compound & symmetry & case & functional & result & lab value \\
\hline
MgBeSe2 & P3m1 & - & DFT (PBEsol) & density 3.727 g/cm^3; mean nearest-neighbour distance 2.311 Å; a-axis lattice constant 3.877 Å; lattice parameter c 6.545 Å; mean bond length between the Be site and its 4 nearest neighbours 2.306 Å & - \\
B8 Hf1 Sc3 & P6/mmm, no. 191 & - & DFT (PBEsol) & density 5.642 g/cm^3; mean nearest-neighbour distance 2.038 Å; a-axis lattice constant 6.259 Å; lattice parameter c 3.469 Å; average bond length from Hf to its 12 closest atoms 2.502 Å; average bond length from Sc to its 12 closest atoms 2.505 Å & - \\
Sr4Se3S & Pm-3m & - & DFT (PBEsol) & density 4.421 g/cm^3; mean nearest-neighbour distance 3.075 Å; a-axis lattice constant 6.151 Å; average bond length from S to its 6 closest atoms 3.075 Å; average bond length from Se to its 6 closest atoms 3.075 Å & - \\
Ca1 Ni2 Si2 & I4/mmm, no. 139 & - & DFT (PBEsol) & density 4.754 g/cm^3; mean nearest-neighbour distance 2.438 Å; a-axis lattice constant 3.948 Å; lattice parameter c 9.577 Å; mean bond length between the Ca site and its 18 nearest neighbours 3.131 Å & a = 3.987, c = 9.672 Å (diffraction) \\
alpha-Sn & Fd-3m & +0.5% biaxial strain in the (001) plane & DFT (PBEsol) & density 5.633 g/cm^3; mean nearest-neighbour distance 2.833 Å; shortest bond length from Sn to its first coordination sphere 2.833 Å; largest Sn–ligand distance in the first coordination shell 2.833 Å & unstrained Sn (grey, diamond, Fd-3m): density = 5.75 g/cm³ (298 K) \\
B6 Sc2 Ti1 & R-3m, no. 166 & - & DFT (PBEsol) & density 4.007 g/cm^3; mean nearest-neighbour distance 1.994 Å; a-axis lattice constant 5.352 Å; lattice parameter c 10.16 Å; average bond length from Ti to its 12 closest atoms 2.455 Å; average bond length from Sc to its 12 closest atoms 2.461 Å & - \\
ZrW3N4 & Pm-3m & - & DFT (PBEsol) & density 13.98 g/cm^3; mean nearest-neighbour distance 2.181 Å; a-axis lattice constant 4.362 Å; mean bond length between the W site and its 6 nearest neighbours 2.181 Å & - \\
C1 N2 Ta2 Ti1 & P-6m2, no. 187 & - & DFT (PBEsol) & density 11.85 g/cm^3; mean nearest-neighbour distance 2.191 Å; a-axis lattice constant 2.946 Å; lattice parameter c 8.386 Å; mean bond length between the Ti site and its 6 nearest neighbours 2.165 Å & - \\